First-principles data

Compound & Symmetry & Case & Theory & Remark & Result & measured \\
\hline
tetragonal FePd₆Ni & P4/mmm & - & MACE-MPA-0 (machine-learned potential) & - & formation energy 0.0 eV per atom & - \\
orthorhombic TiCo₆Al₆ & Immm & +1% biaxial strain in the (001) plane & EAM (force field) & doubtful: it relaxed to a cell whose proportions differ from the given one's by over 8% & energy difference ΔE with respect to the unstrained lattice 1.145 meV per atom; mean biaxial stress (tension positive) 1.230 GPa & - \\
BaPdSe2O6 & C2/c & - & mBJ & doubtful & m_e* 2.93 m0 & - \\
monoclinic Zr₆CN₅ & C2/m & - & revTPSS & - & N(E) within ~0.4 eV of E_F 0.286 states/eV per atom & - \\
hexagonal MgSnSSe & P6₃mc & on the lattice of CdSnSSe & r2SCAN+rVV10 & - & avg. NN distance r_NN 2.621 angstrom; average nearest-neighbor distance at the 3-coordinate Mg site 2.558 angstrom & - \\
S & Cmcm & - & vdW-DF2 & - & m_e* 0.36 m0 & - \\
trigonal Pt₄Cu₃AgAs₈ & P3̄m1 & - & DFT-PBEsol & - & atomic volume 17 Å³/atom & - \\
rhombohedral Co₂Pt₅Ni₃Si₅ & R3m & - & DFT-r2SCAN & - & theoretical VBM–CBM gap 0.0 eV & - \\
cubic Ti₄Co₃IrBi₄ & P4̄3m & - & GW (G0W0@HSE06) & - & photon energy at which the absorption coefficient reaches 10 μm⁻¹ 2.265 eV; power reflection coefficient at 589 nm 48.78 %; optical constant n at 589 nm 5.628; absorption index k at 589 nm 0.139; optical constant n at 193 nm 1.686; absorption index k at 193 nm 2.587 & - \\
Ag2CuIn4 & C2/m & - & DFT-PBEsol & - & atomic volume 20 Å³/atom & - \\
tetragonal CaAg₆Ge₂ & P4/mmm & -1% biaxial strain in the (001) plane & DFT-PBEsol & - & atomic volume 18 Å³/atom & - \\
monoclinic CCl₃F₃Si & C2/m & - & DFT (LDA) & - & atomic volume 18 Å³/atom & volume = 21.24 Å³/atom (diffraction) \\